crystal	space group	system	method	remark	result	observed
chalcopyrite BeP2Sn(110)	-	t_film = 9.5 Å	HSE06@PBE	-	calculated energy gap 1.1 eV	-
cubic gallium phosphide(110)	-	t_film = 3.9 Å	DFT (PBE)	-	CBM depth below vacuum 3.7 eV	electron affinity = 3.74 eV ((110) face, photoemission ionisation energy less the band gap)
Cu	Fm-3m	neutral Cu interstitial, 27-atom cell, from the pure elements	PW91	doubtful: it includes the strain energy of another functional's geometry	E_form 5.9 eV	-
CoMnSn	P6_3/mmc	-	DFT (PBEsol)	-	magnetic moment per atom 1.1 μB per atom	saturation moment per atom = 0.7 μB (Ni2In type)
ordered W0.5Mo0.5	Pmmm	-	PET-MAD-S 1.6 (machine-learned potential)	-	volume per atom 16 Å³/atom	-
Al2InSb3	Cm	neutral Al_In defect, vs. pure elements, 30 atoms/cell	PBEsol+D3(BJ)	doubtful: it includes the strain energy of another functional's geometry	E_form 0.0 eV	-
GeN4SiSn(010)	P2_1/m	t_film = 7.9 Å	r2SCAN+D3(BJ)	-	CBM depth below vacuum 5.4 eV	-
MgPbSeTe	R3m	-	DFT (r2SCAN)	-	mh* (harmonic average over directions) 0.297 m_0	-